DFT results

Calculations on LuGa3SiGe3O14 in No. 12 with HSE06 yield a theoretical E_gap of 3.0 eV. With LAK, we obtain for TiNiSb in No. 129 an average volume per atom of 17 Å3/atom. As measured, TiNiSb (F-43m) has a volume of 16.92 Å³/atom (diffraction).